Computed values

r²SCAN+rVV10 predicts that CoGa7Sb8 [F-43m, cubic] has a calculated band gap of 0.0 eV.
r2SCAN predicts that Fe3Zn [P4_2/mcm, tetragonal] has a shear modulus G of 63 GPa and an E of 165 GPa.
r2SCAN predicts that Tl2Hf4N3 [R-3m, rhombohedral] has a B0 of 146 GPa.
the study of a defect (r²SCAN+rVV10, against HSE06's band edges, with one trapped carrier's self-interaction removed) predicts that a N substitutional on S in ZnInGa2AsS4 [P1, triclinic] has an E_form (mid-gap Fermi level, growth conditions favoring the defect) of 1.86 eV.
Measurements on Si (Fd-3m) find a volume of 20.02 Å³/atom (diffraction). r2SCAN gives Si [C2/m, monoclinic] an average volume per atom of 20 Å³ per atom.
r2SCAN predicts that a (1 0 1)-oriented AgHg2BS4 surface [I-42m, tetragonal] has an E_surf of 0.3 J/m².
PBEsol gives ThPt12 [I4/mmm, tetragonal] a B0 of 240 GPa.
r2SCAN gives Ir2GeSb [P2_1/m, monoclinic] an E_f of -0.3 eV atom⁻¹.